Simulation summary

Formula & Symmetry & System & experiment & Theory & Remark & Result \\
\hline
Ga₂Ag₂SrBa & P3̄m1 & - & - & MACE-MPA-0 (machine-learned potential) & - & softest optical mode frequency at q = 0 (negative if unstable) 59.05 cm^-1 \\
HgCdMgTe₃ & Cm & - & - & PET-MAD-S 1.6+D3(BJ) (machine-learned potential) & - & softest optical mode frequency at q = 0 (negative if unstable) 23.78 cm^-1; directionally averaged lattice thermal conductivity κL at room temperature 1.626 W m-1 K-1; average lattice thermal conductivity of the isotopically pure crystal at room temperature 1.637 W m-1 K-1 \\
Fr₆H₂Br₃Cl & Cm & - & - & PBE0+SOC & - & mixing enthalpy with respect to P3̄m1 Fr₃HCl₂ and P3̄m1 Fr₃HBr₂ 1.209 meV per atom \\
Mg3CdO4 & C2/m & - & - & PBEsol & - & V/N 10.3 Å^3/atom \\
CoRu₂ & P6̄2m & - & - & MACE-MPA-0 (machine-learned potential) & - & E_form 0.11 eV/atom \\
beta-AlAgO₂ & - & - & volume 12.73 Å³/atom (diffraction) & SevenNet-0 (machine-learned potential) & - & V/N 13.2 Å^3/atom \\
AgInTe2 & P-4m2 & - & AgInTe2 (I-42d): band gap 1.04 eV & HSE06 & - & theoretical energy gap 0.66 eV \\
Hg₄BeSSe₄ & R3m & - & - & PBEsol & - & V/N 25.6 Å^3/atom \\
CdSbSe₃ & R3̄ & - & - & r2SCAN+D4 & doubtful: it includes the strain energy of another functional's geometry & E_form -0.30 eV/atom \\
Sc3AlO6 & R-3 & - & - & TM & - & V/N 11.1 Å^3/atom \\
BiCdCs & P4/nmm & - & - & PBEsol & - & softest optical mode frequency at q = 0 (negative if unstable) 22.72 cm^-1 \\
YAgP & P-6m2 & - & - & optPBE-vdW & - & softest optical mode frequency at q = 0 (negative if unstable) 49.16 cm^-1 \\
Ba₄PO & P2/m & - & - & r2SCAN & - & volumetric mass density 4.010 g cm⁻³; mean nearest-neighbor separation 2.897 Å; unit-cell edge length a 7.444 Å; lattice parameter b 4.308 Å; c-axis lattice parameter 8.011 Å; β (conventional cell) 106.0 ° \\
GdGa3O6 & R3 & -2.4% uniaxial strain along [0001] & - & PBEsol & - & maximum local spin moment 6.830 μ_B; strain energy 3.837 meV per atom; uniaxial stress (+ tensile, − compressive) -4.758 GPa \\
Bi₂S₃ & R3̄c & - & Bi2S3 (Pnma): smallest direct gap 1.7 eV (electrodeposited film) & DD-PBE0 & - & theoretical Eg (direct) 1.813 eV \\
Ga₂Cu₂Ge & P3̄m1 & - & - & PBEsol & - & softest optical mode frequency at q = 0 (negative if unstable) 59.09 cm^-1 \\